formula & space group & case & measured & theory & remark & vacuum work function [eV] \\
\hline
SrZrPt2 & P4/mmm & (110) slab, t_film = 9.6 Å & - & HISS & - & 3.03 \\
PdGeBi & C2/m & (100) slab, t_film = 17.5 Å & - & LDA & - & 4.35 \\
YZrZn2 & - & (110)-oriented film, roughly 7 angstroms thick, using the ordered phase's crystallographic axes & - & r2SCAN & - & 3.69 \\
RaCrS2 & P4/nmm & (001) slab, t_film = 9.1 Å & - & optPBE-vdW & - & 3.02 \\
HfNb2Te6 & C2/m & sheet, 2 layers & - & r2SCAN+D3(BJ) & - & 4.93 \\
CeTiGe & P4/nmm & (100) slab, t_film = 10.0 Å & - & PBEsol & - & 3.39 \\
Nb2VMo & F-43m & (110) surface, 8.9 Å film & - & PBEsol & - & 4.56 \\
SrZnSb2 & I4/mmm & (100) slab, t_film = 8.7 Å & - & r2SCAN & - & 3.77 \\
MgSc2Ir & - & (110) film, about 9 Å thick (on the ordered crystal's own axes), with Ru for the outermost Ir & - & HISS & - & 3.71 \\
Sc2CoGa & Fm-3m & (110) slab, t_film = 9.0 Å & - & r2SCAN & not the ground state; doubtful & 3.66 \\
TiTe2 & P6_3mc & nanosheet, 3-layer slab & TiTe2 (1T-CdI2 type, P-3m1): work function = 5.5 eV ((001) face, very-low-energy electron diffraction) & HSE06+D3(BJ) & doubtful & 4.80 \\
ZrNbMn4 & P-3m1 & (10-10) surface, 8.3 Å film & - & PBEsol & doubtful & 3.86 \\
YAl & Cmcm & (001) slab, t_film = 6.6 Å & - & PBEsol & - & 3.46 \\
IrAg2Zn8 & Immm & (001) slab, t_film = 11.3 Å & - & r2SCAN & - & 4.10 \\
orthorhombic PdSi & - & (110) slab, t_film = 5.8 Å & - & r2SCAN+SOC & - & 4.77 \\
MgAuAg3 & Cmcm & (010) slab, t_film = 10.4 Å & - & PBEsol & - & 4.32 \\
Ta2Pd3 & I4/mmm & (110) slab, t_film = 4.0 Å & - & HSEsol & - & 4.30 \\
Co3CuAl2 & P3m1 & (11-20) slab, t_film = 7.8 Å & - & PBEsol & - & 4.31 \\
SnC & R-3m & (11-20) surface, 5.3 Å film & - & LDA & doubtful: this method may have relaxed the cell to another structure than the given one & 4.48 \\
Hf4TiZn5 & P4/mmm & (101) surface, 12.6 Å film & - & HISS & - & 3.94 \\
Sc3RhGaAl2Sn2 & - & (010)-oriented film, ~12 Å slab cut parallel to the {10-10} planes of the hexagonal parent structure & - & r2SCAN & - & 3.75 \\
PtAu3 & Pmmm & (110) slab, t_film = 7.0 Å & - & r2SCAN & - & 5.36 \\
ScCuGa2 & Cmcm & (001) slab, t_film = 9.5 Å & - & r2SCAN & - & 4.36 \\
Ag2CuSnSe4 & I-42m & (100) surface, 8.5 Å film & - & LDA & - & 5.14 \\